Calculated properties

KAg3S2 (P-3m1) / HSEsol / calculated smallest direct gap 2.89 eV / ρ_calc 4.32 g/cm3
Be2NCl (I-42d) / DFT-HSE06 / calculated smallest direct gap 4.53 eV
KSbO2 (C2/c) / DFT-HSE06 / calculated smallest direct gap 3.06 eV / ρ_calc 4.10 g/cm3 / formation energy with respect to competing phases -34 meV atom⁻¹
K2Ba2OTe2 (I4/mmm) / DFT-HSE06 / calculated smallest direct gap 3.32 eV / ρ_calc 4.08 g/cm3 / formation energy with respect to competing phases 57 meV atom⁻¹
Mg2ZnN2 (P-3m1) / r2SCANh / calculated smallest direct gap 2.02 eV / ρ_calc 4.23 g/cm3
K2Ag3InTe4 (P4_2/mcm) / HSEsol / calculated smallest direct gap 1.15 eV / calculated band gap with SOC 0.91 eV / ρ_calc 5.65 g/cm3 / formation energy with respect to competing phases 18 meV atom⁻¹
MgGaSbTe (P3m1) / DFT-HSE06 / calculated smallest direct gap 0.53 eV
Li9Pd2O4F5 (Immm) / DFT-HSE06 / calculated smallest direct gap 4.25 eV
orthorhombic sodium perchlorate / DFT-HSE06 / calculated smallest direct gap 8.24 eV
rocksalt thallium iodide / HSEsol / calculated smallest direct gap 2.44 eV / ρ_calc 6.60 g/cm3 / formation energy with respect to competing phases -151 meV atom⁻¹; vs expt.: TlI (Cmcm): band gap = 2.79 eV, density = 7.09 g/cm³ (specific gravity)
Rb2OsO4 (Cmc2_1) / DFT-r2SCAN / calculated smallest direct gap 1.28 eV
scandium tantalate (I-4m2) / DFT-HSE06 / calculated smallest direct gap 4.57 eV / ρ_calc 6.11 g/cm3 / formation energy with respect to competing phases 12 meV atom⁻¹
Cs2KInP2 (Ibam) / DFT-HSE06 / calculated smallest direct gap 1.70 eV / ρ_calc 3.80 g/cm3 / formation energy with respect to competing phases -34 meV atom⁻¹
(H3O)HPCl3 (P1) / r2SCAN+D4 / calculated smallest direct gap 4.16 eV
Ba2TaMoO6 (P-6m2) / DFT-HSE06 / calculated smallest direct gap 2.18 eV
NaLu2HF6 (C2/m) / DFT-HSE06 / calculated smallest direct gap 6.96 eV / ρ_calc 6.37 g/cm3 / formation energy with respect to competing phases 29 meV atom⁻¹
CsAuHg (P4/nmm) / DFT-HSE06 / calculated smallest direct gap 0.43 eV
NaGdO2 (I4_1/amd) / DFT-r2SCAN / calculated smallest direct gap 4.42 eV
Mg3B2N4 (P-3m1) / DFT-r2SCAN / calculated smallest direct gap 2.13 eV
NaInBr2 (Cmcm) / DFT-HSE06 / calculated smallest direct gap 1.91 eV
SnBrCl (Cm) / r2SCAN+rVV10 / calculated smallest direct gap 2.09 eV
K2HfCl6 (P-31m) / HSEsol / calculated smallest direct gap 5.65 eV / ρ_calc 2.81 g/cm3 / formation energy with respect to competing phases 58 meV atom⁻¹
ZrS2 (P63mc) / DFT-PBE / calculated smallest direct gap 1.68 eV
KOH·H2O (P2_1) / HSE06+D3 / calculated smallest direct gap 6.39 eV / formation energy with respect to competing phases 16 meV atom⁻¹
LiMg4GaO6 (P3112) / DFT-HSE06 / calculated smallest direct gap 6.10 eV / ρ_calc 4.12 g/cm3
Sr2ZrGeO6 (Fm-3m) / DFT-HSE06 / calculated smallest direct gap 5.93 eV
rubidium tetrabromozincate (P2_1/m) / DFT-HSE06 / calculated smallest direct gap 4.92 eV
Y3Au3Sb4 (I-43d) / DFT-HSE06 / calculated smallest direct gap 1.13 eV
scandium fluoride (P6/mmm) / DFT-HSE06 / calculated smallest direct gap 9.16 eV
CsInCl3 (R-3) / DFT-HSE06 / calculated smallest direct gap 2.77 eV; vs expt.: CsInCl3 (charge-ordered distorted double perovskite, I4/m): optical gap = 2.9 eV (300 K, optical absorbance in diamond anvil cell)
zavaritskite (bismuth oxyfluoride) / r2SCAN+rVV10 / calculated smallest direct gap 3.77 eV; vs expt.: band gap = 3.93 eV (powder, diffuse reflectance)
Ba3CoO4 (P2_1/m) / r2SCAN+U / calculated smallest direct gap 2.50 eV